Calculations on BaCa2MgSi2O8 (space group P-3m1, #164) with r²SCAN yield an atomic volume of 12.4 Å3/atom. When BaCa2MgSi2O8 (P-3) is measured, the volume is 12.38 Å³/atom (diffraction). With r2SCAN+U, we obtain for GdBiCr2O8 (space group Imm2, #44) an atomic volume of 13.9 Å3/atom. With r2SCAN+U, we obtain for CaLaFe2O6 (space group P21/m) an atomic volume of 11.5 Å3/atom. When CaLaFe2O6 (P-1) is measured, the volume is 12.11 Å³/atom (diffraction). Calculations on Sc5MnRh6 (space group Immm, #71) with r²SCAN yield an atomic volume of 16.1 Å3/atom.